First-principles data

Task: estimate the r2SCAN+rVV10 result for Br₇KPt₃ in R3.
Answer: total magnetic moment per atom 0.0 μB per atom

Q: What does DFT-PBE give for Cs2PdF6 in Fm-3m?
A: The total magnetic moment per atom is 0.0 μB per atom.

Q: What does DFT-r2SCAN give for CdF₆Pb₂ in P3̄m1?
A: The total magnetic moment per atom is 0.0 μB per atom.

Q: What does r2SCAN+rVV10 give for CrF₃ in Fddd?
A: The total magnetic moment per atom is 0.8 μB per atom.

Q: What does DFT-r2SCAN give for CeGa₈K in Cmmm?
A: The total magnetic moment per atom is 0.0 μB per atom.

Q: What does DFT-r2SCAN give for O₆SrV₂ in Cmc2₁?
A: The total magnetic moment per atom is 0.0 μB per atom.

Q: What does DFT-r2SCAN give for As₄Rh₆Sr in I4mm?
A: The total magnetic moment per atom is 0.0 μB per atom.

Task: estimate the DFT-PBE result for Ca3GeN in Pm-3m.
Answer: total magnetic moment per atom 0.0 μB per atom

Q: What does DFT-r2SCAN give for GeNaP in P2₁3?
A: The total magnetic moment per atom is 0.0 μB per atom.

Measurements on CdGdPd (P-62m) find a saturation moment per atom of 2.433 μB (4.2 K, magnetization at 5 T).
Task: estimate the DFT-PBE result for CdGdPd in P6̄2m.
Answer: total magnetic moment per atom 0.0 μB per atom

Q: What does DFT-PBEsol give for In₆Rh in Pmn2₁?
A: The total magnetic moment per atom is 0.0 μB per atom.

Task: estimate the DFT-r2SCAN result for ilmenite-type LiO₃Ta.
Answer: total magnetic moment per atom 0.0 μB per atom

Task: estimate the r2SCAN+rVV10 result for CsMo₂RhTe₆ in P1̄.
Answer: total magnetic moment per atom 0.0 μB per atom

Task: estimate the r2SCAN+U result for Cs₂F₁₀Rb₂V₃ in I4/mmm.
Answer: total magnetic moment per atom 0.0 μB per atom

Task: estimate the r2SCAN+rVV10 result for La₁₂Ni₃Zn₄ in R3.
Answer: total magnetic moment per atom 0.0 μB per atom

Q: What does DFT-r2SCAN give for EuO₄Pa in I4₁/amd (remark: the magnetic order is undecided)?
A: The total magnetic moment per atom is 1.0 μB per atom.

Task: estimate the r2SCAN+U result for MnO₆Ra₂Si in P3̄m1.
Answer: total magnetic moment per atom 0.0 μB per atom

Task: estimate the r2SCAN+rVV10 result for Br₂PdRhSe₂ in C2/m.
Answer: total magnetic moment per atom 0.0 μB per atom

Q: What does DFT-r2SCAN give for Tl2ThF6 in P-62m?
A: The total magnetic moment per atom is 0.0 μB per atom.

Task: estimate the r2SCAN+U result for As₂MnO₇ in P1̄.
Answer: total magnetic moment per atom 0.0 μB per atom

Task: estimate the r2SCAN+U result for Cr₃Fe₂O₁₂ in Pbcn.
Answer: total magnetic moment per atom 0.0 μB per atom

Q: What does r2SCAN+rVV10 give for Cu₃PS₃Se in Pmn2₁?
A: The total magnetic moment per atom is 0.0 μB per atom.

Q: What does DFT-PBEsol give for K4(CO3)(O2) in P21/m?
A: The total magnetic moment per atom is 0.0 μB per atom.

Task: estimate the DFT-r2SCAN result for Cs₂La₂O₁₀Ti₃ in I4/mmm.
Answer: total magnetic moment per atom 0.0 μB per atom